Calculated properties

Task: estimate the GGA-PBE result for GeTi3O8 (P-4m2) (on the lattice of HfTi3O8).
Answer: calculated smallest direct gap 2.215 eV

Task: estimate the B3LYP result for CsAgO (cesium silver oxide) (#139) (I4/mmm symmetry prior to optimization).
Answer: calculated smallest direct gap 3.178 eV

Q: What does GLLB-SC give for PtSnS₃Se (#156)?
A: The calculated smallest direct gap is 1.696 eV.

Q: What does GGA-PBE give for polar orthorhombic zirconia?
A: The calculated smallest direct gap is 4.013 eV.
In the lab, ZrO2 (monoclinic, P21/c) shows a smallest direct gap of 5.3 eV (electron energy loss spectroscopy).

Q: What does GGA-PBEsol give for ScBN₂ (#156) (using the AlBN₂ cell parameters)?
A: The calculated smallest direct gap is 1.656 eV.

Task: estimate the GFN1-xTB (tight binding) result for PtZrS₂Se₂ (#10) (remark: doubtful: it relaxed to a cell whose proportions differ from the given one's by over 8%).
Answer: calculated smallest direct gap 0.332 eV

Task: estimate the GW (G₀W₀@PBE) result for h-BN (P63/mmc) (-1.5% uniaxial strain along [1-100]).
Answer: calculated smallest direct gap 5.166 eV
Experiment gives BN (hexagonal layered, P63/mmc) a smallest direct gap of 6.36 eV (film, 300 K, photocurrent excitation spectroscopy).

Q: What does PBE+D4 give for H₂O (water) (#20)?
A: The calculated smallest direct gap is 5.654 eV.
Experiment gives H2O (ice, P63/mmc) an optical gap of 7.4 eV (ultraviolet absorption edge).

Task: estimate the optB88-vdW result for stannite silver zinc tin sulfide (-1.5% equibiaxial strain in (110)) (remark: doubtful: the gap is so narrow that the bands may be crossed or inverted).
Answer: calculated smallest direct gap 0.101 eV

Task: estimate the GGA-PBEsol result for HfZrO₄ (HZO) (#166).
Answer: calculated smallest direct gap 3.515 eV

Q: What does AM05 give for ScInO₃ (scandium indium oxide) (#161) (at 3 gigapascals)?
A: The calculated smallest direct gap is 2.940 eV.

Q: What does r²SCAN give for ilmenite-type lithium metaarsenate (biaxially strained by +1.6% in the (0001) plane, cell otherwise fixed)?
A: The calculated smallest direct gap is 4.080 eV.

Task: estimate the GW (G₀W₀@PBE) result for MgZnO₂ (magnesium zinc oxide) (#25).
Answer: calculated smallest direct gap 4.056 eV
Experiment gives MgZnO2 (alloy, P63mc) a band gap of 4.5 eV (film).

Q: What does B3PW91 give for LiCuBr₂ (lithium copper bromide) (#115) (-0.75% equibiaxial strain in (001))?
A: The calculated smallest direct gap is 3.076 eV.

Task: estimate the PBE+U result for normal spinel magnesium orthotitanate.
Answer: calculated smallest direct gap 4.552 eV

Task: estimate the LDA result for quartz (silica) (#154).
Answer: calculated smallest direct gap 6.051 eV
When SiO2 (P42/mnm) is measured, the optical gap is 8.75 eV (single crystal, 290 K, optical absorption threshold).

Q: What does LDA give for PbSnO₂ (lead tin oxide) (#99)?
A: The calculated smallest direct gap is 1.829 eV.

Q: What does PBE0@PBE give for In₂GaN₃ (indium gallium nitride) (#164) (+1.5% equibiaxial strain in (101̄0))?
A: The calculated smallest direct gap is 2.191 eV.

Q: What does GW (G₀W₀@PBE) give for hexagonal GaInO₃ (-4.5% equibiaxial strain in (112̄0))?
A: The calculated smallest direct gap is 3.776 eV.
As measured, unstrained GaInO3 (β-Ga2O3 type, C2/m) has a band gap of 3.3 eV (approximate).

Q: What does LDA give for Sn2SSe3 (Pm)?
A: The calculated smallest direct gap is 0.616 eV.

Task: estimate the HSE06@PBE result for Cs₄SnS₄ (cesium tin sulfide) (#215) (biaxially strained by +3.6% in the (001) plane, cell otherwise fixed).
Answer: calculated smallest direct gap 3.280 eV

Task: estimate the GFN1-xTB (tight binding) result for wurtzite SiGe.
Answer: calculated smallest direct gap 1.048 eV

Task: estimate the GW (G₀W₀@PBE) result for Cd₂ZnTe₃ (cadmium zinc telluride) (#156).
Answer: calculated smallest direct gap 1.185 eV

Task: estimate the HSE result for WMoSe₄ (tungsten molybdenum selenide) (#187) (+1.2% equibiaxial strain in (0001)).
Answer: calculated smallest direct gap 1.696 eV
In the lab, unstrained WMoSe4 (alloy, P63/mmc) shows a smallest direct gap of 1.6 eV (80 K, reflectance).

Task: estimate the HSE result for SnO (Pmn21).
Answer: calculated smallest direct gap 2.759 eV
When SnO (P4/nmm) is measured, the smallest direct gap is 2.5 eV.

Task: estimate the RPBE result for In₂GaAlO₆ (indium gallium aluminum oxide) (#146) (at 2 gigapascals).
Answer: calculated smallest direct gap 2.538 eV

Q: What does mBJ give for Sr₂MoWO₈ (strontium molybdenum tungsten oxide) (#82)?
A: The calculated smallest direct gap is 4.528 eV.

Task: estimate the HSE03 result for Mg₆SSe₄Te (#156).
Answer: calculated smallest direct gap 2.183 eV

Q: What does GGA-PBE give for GeSi₄C₅ (#82)?
A: The calculated smallest direct gap is 2.082 eV.

Task: estimate the PBEsol+D3 result for Suzuki phase MgLi₆F₈.
Answer: calculated smallest direct gap 8.354 eV

Task: estimate the SCAN result for AlN (aluminum nitride).
Answer: calculated smallest direct gap 4.930 eV
In the lab, AlN (P63mc) shows a band gap of 6.2 eV (adamantine, 300 K).

Task: estimate the GLLB-SC result for ScAlN2 (P3m1) (-3.6% uniaxial strain along [11-20], other dimensions held).
Answer: calculated smallest direct gap 5.689 eV